{"formula": "Ag5SbS4", "sg": "Cmc21", "xc": "DFT-PBEsol", "enthalpy of formation [eV per atom]": -0.1}
{"formula": "K₂ReH₉", "sg": "P6̄2m", "xc": "r2SCANh", "enthalpy of formation [eV per atom]": -0.3}
{"formula": "B20 ReSi", "xc": "revTPSS", "enthalpy of formation [eV per atom]": -0.4, "measured": "formation enthalpy = -42.6 kJ/mol (298 K)"}
{"formula": "NdTe2", "sg": "P4/nmm", "xc": "vdW-DF-cx", "enthalpy of formation [eV per atom]": -1.3}
{"formula": "MnWO₄", "sg": "P2/c", "xc": "BEEF-vdW, with its ensemble's spread", "enthalpy of formation [eV per atom]": -2.0, "measured": "formation enthalpy = -1305 kJ/mol (monoclinic, 298 K)"}
{"formula": "skutterudite RhSb₃", "xc": "r2SCAN0", "enthalpy of formation [eV per atom]": -0.6, "measured": "formation enthalpy = -140 kJ/mol (give or take 0.022, by direct synthesis calorimetry)"}
{"formula": "InPS4", "sg": "I-4", "xc": "vdW-DF2", "enthalpy of formation [eV per atom]": -0.4}
{"formula": "Heusler Co2TiAl", "sg": "Fm-3m", "xc": "PET-OMATPES (a learned potential that was trained on r2SCAN), at its own relaxed structure and not DFT's", "enthalpy of formation [eV per atom]": -0.6, "measured": "formation enthalpy = -220 kJ/mol, or -0.57 eV/atom (powder, 298 K, high-temperature direct synthesis calorimetry)"}
{"formula": "Cu3CdTi4O12", "sg": "Im-3", "xc": "HSE06+D3", "enthalpy of formation [eV per atom]": -2.2}
{"formula": "lillianite Pb₃Bi₂S₆", "xc": "rev-vdW-DF2", "enthalpy of formation [eV per atom]": -0.5}
{"formula": "rock-salt TmTe", "sg": "Fm3̄m", "case": "4f in valence", "xc": "r2SCAN+rVV10", "enthalpy of formation [eV per atom]": -1.8}
{"formula": "K4Ge(P2S6)2", "sg": "C2/c", "xc": "BLYP", "remark": "it relaxed far from the starting structure", "enthalpy of formation [eV per atom]": -0.7}
{"formula": "Tl2CeP2S7", "sg": "P21/c", "xc": "DFT-PBEsol", "enthalpy of formation [eV per atom]": -0.7}
{"formula": "Ba₄Ga₄SnSe₁₂", "sg": "P4̄2₁c", "xc": "BLYP", "enthalpy of formation [eV per atom]": -1.2}
{"formula": "TbB₂", "sg": "P6/mmm", "xc": "r2SCAN0", "enthalpy of formation [eV per atom]": -0.6}
{"formula": "3C-SiC", "sg": "F4̄3m", "xc": "vdW-DF3-opt2", "enthalpy of formation [eV per atom]": -0.3, "measured": "formation enthalpy = -0.338 eV/atom (cubic, beta, 298.15 K)"}
{"formula": "CaCu5-type LaNi₅", "sg": "P6/mmm", "xc": "PBE+D3", "enthalpy of formation [eV per atom]": -0.3, "measured": "formation enthalpy = -157.8 kJ/mol (298 K, direct reaction calorimetry)"}
{"formula": "Bi₂MnTe₄", "sg": "R3̄m", "xc": "revPBE", "remark": "it relaxed far from the starting structure", "enthalpy of formation [eV per atom]": -0.2}
{"formula": "half-Heusler TiPtSn", "xc": "DFT-PBEsol", "enthalpy of formation [eV per atom]": -0.8}
{"formula": "Ag8GeS6", "sg": "Pna21", "xc": "DFT-PBE", "remark": "it relaxed far from the starting structure", "enthalpy of formation [eV per atom]": -0.1, "measured": "formation enthalpy = -287.9 kJ/mol (powder, 298 K, EMF with Ag4RbI5 solid electrolyte)"}
{"formula": "IrSn₂", "sg": "Fm3̄m", "xc": "DFT-PBE", "enthalpy of formation [eV per atom]": -0.3}
{"formula": "LuPd3", "sg": "Pm-3m", "xc": "DFT-r2SCAN", "enthalpy of formation [eV per atom]": -0.9}
{"formula": "D024 ZrPd3", "sg": "P63/mmc", "xc": "DFT-r2SCAN", "enthalpy of formation [eV per atom]": -0.8, "measured": "formation enthalpy = -338 kJ/mol"}
{"formula": "chalcopyrite AgFeSe₂", "xc": "HSE06+D3", "enthalpy of formation [eV per atom]": -0.4}
{"formula": "Mg₂Cu", "sg": "Fddd", "xc": "DFT-r2SCAN", "enthalpy of formation [eV per atom]": -0.1, "measured": "formation enthalpy = -6.95 kcal/mol (298 K)"}
{"formula": "NbPt₃", "sg": "P2₁/m", "xc": "RPBE", "enthalpy of formation [eV per atom]": -0.7}
{"formula": "PbFeO(BO₃)", "sg": "Pnma", "xc": "optB88-vdW", "enthalpy of formation [eV per atom]": -1.9}
{"formula": "rhombohedral TiF₃", "xc": "r2SCAN0", "enthalpy of formation [eV per atom]": -3.9, "measured": "formation enthalpy = -1436.2 kJ/mol, or -3.7213 eV/atom (298 K)"}
{"formula": "Sc₂Co", "sg": "I4/mcm", "xc": "DFT-PBEsol", "enthalpy of formation [eV per atom]": -0.3, "measured": "formation enthalpy = -80.09 kJ/mol (powder, direct synthesis calorimetry)"}
{"formula": "orthorhombic LiGaSe₂", "xc": "HSE06+D3", "enthalpy of formation [eV per atom]": -1.1}
{"formula": "Sc₅Ga₃", "sg": "P6₃/mcm", "xc": "DFT-PBE", "enthalpy of formation [eV per atom]": -0.5, "measured": "formation enthalpy = -475.2 kJ/mol (powder, 298 K, direct synthesis calorimetry)"}
{"formula": "Mn5Si3-type Y₅Si₃", "xc": "r2SCAN+rVV10", "enthalpy of formation [eV per atom]": -0.8}